DFT results

## Li3GaN2 (space group Ia-3), -1% biaxial strain in the (110) plane
r²SCAN results
mean electron mass: 0.35 m_e

## Cu2NiSn (space group R3m)
DFT-LDA results
density of states within about 0.2 eV of the Fermi level: 0.423 states/eV per atom

## C2N2S2Se (space group Pnma, No. 62), 1.5 GPa
N12 results
mean electron mass: 0.75 m_e

## LaIrSbO6 (space group P312)
r²SCAN results
density: 7.244 g/cm³
mean distance to the nearest neighbour: 2.055 Å
lattice constant a: 5.304 Å
lattice constant c: 5.164 Å
mean distance from the Ir site to its 6 nearest neighbours: 2.016 Å

## CrRhPtPd (space group P4mm), -1.5% biaxial strain in the (100) plane
r²SCAN results
volume: 14.0 Å³/atom

## PtS4Sn (space group P-4m2, No. 115)
PET-OMat-S (machine-learned potential) results
remark: without LO-TO splitting
top optical phonon: 342 cm-1

## CuIn2LaPt (space group P4/nmm, No. 129)
GGA-PBEsol results
remark: doubtful
density of states within about 0.2 eV of the Fermi level: 0.665 states/eV per atom

## Hg2SeTe4Zn3 (space group R3m, No. 160)
Stillinger-Weber (force field) results
bulk modulus: 49 GPa

## GaMnPd2 (space group I4/mmm, No. 139)
MACE-MPA-0 (machine-learned potential) results
shear modulus (Hill average): 43.88 GPa
Young's modulus (Hill average): 119.4 GPa
elastic constant C11: 189.1 GPa
elastic constant C12: 102.3 GPa
elastic constant C13: 135.4 GPa
elastic constant C33: 163.9 GPa

## NaCdI3 (space group R-3), -1% biaxial strain in the (0001) plane
vdW-DF2 results
energy relative to the unstrained cell: 0.847 meV/atom
mean in-plane stress, positive in tension: -0.286 GPa

## C10H6S2 (space group P-1, No. 2)
r2SCAN+D3(BJ)+SOC results
calculated smallest direct gap: 2.737 eV

## CSe2Ti6 (space group C2/m, No. 12), -3.6% (001) biaxial strain, out-of-plane dimension fixed
DFT-LDA results
density of states within about 0.2 eV of the Fermi level: 0.640 states/eV per atom

## CaCuFeGe2 (space group I-4m2, No. 119), (001) biaxial strain, ε = +1.2%
SevenNet-l3i5 (machine-learned potential) results
remark: not the ground state
energy relative to the unstrained cell: 1.501 meV/atom
mean in-plane stress, positive in tension: 1.130 GPa

## CdGeO3 (space group R-3c, No. 167)
DFT-LDA results
volume: 10.2 Å³/atom
experimental value: CdGeO3 (C2/c): volume 13.41 Å³/atom (diffraction)

## La3RhTe2 (space group I4/mmm, No. 139)
PET-OMat-S (machine-learned potential) results
elastic constant C44: 18.74 GPa
Poisson's ratio (Hill average): 0.305
longitudinal speed of sound in a polycrystal: 3.469 km/s
transverse speed of sound in a polycrystal: 1.838 km/s
elastic Debye temperature: 192.3 K

## Nb3Si2 (space group P4/mbm), +0.8% biaxial strain in the (100) plane
MS1 results
density of states within about 0.2 eV of the Fermi level: 0.635 states/eV per atom